Computed values

At the PBEsol level, CaYRh2 [Fm-3m] (on the lattice of CaYPt2) shows a density of states within about 0.2 eV of the Fermi energy of 0.372 states/eV per atom, a ⟨vF⟩ of 7.603 10⁵ m/s, an intraband plasma frequency ωp (isotropic average) of 5.410 eV and a ⟨ρλ⟩ (orientational average) of 13.53 10⁻¹⁶ Ω m².
According to WC, In2TeSSe [Cc] has a direction-averaged hole mass mh (harmonic mean) of 0.484 m₀.
At the PET-MAD-S 1.6+D3(BJ) (machine-learned potential) level, Ga2Se5 [I4/m] shows a GH of 24.31 GPa, an E_VRH of 57.13 GPa, a c11 of 60.60 GPa, a c12 of -0.19 GPa, a c13 of 16.24 GPa and a c33 of 89.55 GPa.
At the LDA level, CdHgSeTe [R3m] shows a volume per atom of 30.1 Å³/atom.
According to PBEsol, Na2LiTaSSe3 [Cm] has a volume per atom of 38.2 Å³/atom.
According to AM05, SnPtGe [F-43m] has an enthalpy of formation of -0.40 eV/atom.
At the MS1 level, TaZr3CN3 [Pmm2] shows an enthalpy of formation of -1.39 eV/atom.
At the r2SCAN level, ordered Mg0.5Zn0.5S [P-4m2] shows a total-energy difference E − E_R3m of -2.72 meV per atom.
According to PBEsol, tetragonal perovskite CsSrCl3 has a theoretical electronic band gap of 5.19 eV.
According to PBEsol, BeCdSi2As4 [I-4] has a c13 of 54.52 GPa, a c33 of 113.0 GPa, a c44 of 54.68 GPa, a polycrystalline Poisson's ratio ν (Hill average) of 0.257, a vL (polycrystal) of 5.274 km/s and a vt (polycrystal) of 3.015 km/s.
At the r2SCAN+rVV10 level, Ca8CoPt [Fm-3m] shows a density of states within about 0.4 eV of the Fermi energy of 0.687 states/eV per atom.
At the HISS level, ordered InAs0.625Sb0.375 [R3m] shows a theoretical electronic band gap of 0.00 eV.
At the HSE06 level, MgTa2C [R3m] shows a theoretical electronic band gap of 0.00 eV.
At the rVV10 level, NOCl [P21/c] (at 6 GPa) (remark: without LO-TO splitting) shows a highest optical phonon frequency at Γ of 1893 cm⁻¹.
At the r2SCAN level, BaCaBeSb2 [Cmc21] (+1.6% biaxial strain in the (100) plane) shows an a of 4.511 Å, a cell parameter along the b axis of 18.27 Å, a unit cell dimension c of 7.476 Å, a theoretical density of 4.636 g/cm3, a mean NN distance of 2.927 Å and a shortest Sb–X distance (X in the first shell) of 2.646 Å.
According to PBEsol+D3(BJ), RbAg2CuS2 [I4/mmm] (remark: without LO-TO splitting) has a highest optical phonon frequency at Γ of 454 cm⁻¹.
According to PBE0-1/3, GaAlSSe2 [Cc] (-1.5% biaxial strain in the (001) plane) has a lowest zone-center optical phonon frequency (negative if imaginary) of 68.19 cm⁻¹.
At the HSE06+D3 level, 1T-HfS2 [P-3m1] shows a theoretical minimum direct band gap of 2.829 eV.
At the PBEsol level, MgScNiCu [F-43m] shows a lowest zone-center optical phonon frequency (negative if imaginary) of 108.3 cm⁻¹, an EPC constant λ of 0.346 and an electron MFP at 300 K of 7.114 nm.
According to PBEsol, YAgTe2 [C2/m] (remark: doubtful: it relaxed to a cell whose proportions differ from the given one's by over 8%) has an enthalpy of formation of -0.91 eV/atom.
According to r2SCAN, BaZnO2 [Cmcm] has a volume per atom of 15.5 Å³/atom. Measurements on BaZnO2 (P3121) find a volume of 16.84 Å³/atom (diffraction).
At the G0W0+BSE level, SbPO4 [Cmcm] shows an Eb (lowest direct exciton) of 0.779 eV, an optical gap (lowest bright exciton) of 4.802 eV and a real part of the complex refractive index at 589 nm with excitonic effects of 2.030.
According to r2SCAN, Ta2Ru2IrCo3 [C2/m] has a bulk resistivity at room temperature of 17.2 micro-ohm cm.
At the HSE06 level, Lu2GeMoO8 [I-4] shows an electron effective mass of 2.90 m₀.